According to r2SCAN, CrCoN2 [No. 122] has a magnetization of 0.28 T and a Fermi-level spin polarization of -9 %.
At the r2SCAN level, IrYb2Ge2 [No. 12] shows a magnetization of 0.078 T and a Fermi-level spin polarization of -75 %.
At the r2SCAN+rVV10 level, PuUK2Te4 [No. 10] shows a magnetization of 0.32 T and a Fermi-level spin polarization of 100 %.
According to r2SCAN, In4MgSc3 [No. 139] has a magnetization of 0.064 T and a Fermi-level spin polarization of 10 %.
According to r2SCAN+U, PuCaKCl6 [No. 163] has a magnetization of 0.20 T.
At the r2SCAN+rVV10 level, AmAgRaSe3 [No. 63] shows a magnetization of 0.41 T and a Fermi-level spin polarization of 100 %.
According to r2SCAN, Fe5Ni [Cmmm] has a magnetization of 2.44 T and a Fermi-level spin polarization of -48 %.
At the r2SCAN+U level, PuTlNa2I6 [No. 146] shows a magnetization of 0.14 T.
According to r2SCAN, Cu2TlKF6 [No. 225] has a magnetization of 0.18 T and a Fermi-level spin polarization of -100 %.
At the r2SCAN level, ULiNaSe3 [No. 12] shows a magnetization of 0.16 T and a Fermi-level spin polarization of 100 %.
At the r2SCAN level, CuPtNi14 [No. 38] shows a magnetization of 0.68 T and a Fermi-level spin polarization of -73 %.
At the r2SCAN level, In2Sr8Si [No. 71] shows a magnetization of 0.050 T and a Fermi-level spin polarization of 43 %.
At the r2SCAN level, HgCr2Se4 [Fd-3m] shows a magnetization of 0.44 T. In experiments on HgCr2Se4 (Fd-3m), the net moment is 0.857 μB/atom (give or take 0.1, at 2 K, by magnetometry, on a single crystal).
At the r2SCAN level, Cu2Bi5O12 [No. 12] shows a magnetization of 0.23 T and a Fermi-level spin polarization of -86 %.
According to r2SCAN+rVV10, Pa2La2Te7 [No. 44] has a magnetization of 0.064 T and a Fermi-level spin polarization of 62 %.
According to r2SCAN+rVV10, Hf2PaSe6 [No. 12] has a magnetization of 0.043 T and a Fermi-level spin polarization of 54 %.